Computed values

| Compound | Space group | Method | Result | observed |
|---|---|---|---|---|
| manganese orthosilicate (Mn₂SiO₄) | Fd-3m, #227 | r2SCAN+U | max. atomic moment 4.22 Bohr magnetons; magnetization 0.00 T; magnetic energy difference ΔE = E_other − EFM (lowest-energy other order) -76 meV per magnetic atom | Mn2SiO4 (orthorhombic, Pnma): ordered moment = 5 μB (for Mn, 4.2 K) |
| L21 Ga₂CoMn | - | r²SCAN | atomic volume 12.9 Å3/atom | volume = 12.47 Å³/atom (diffraction) |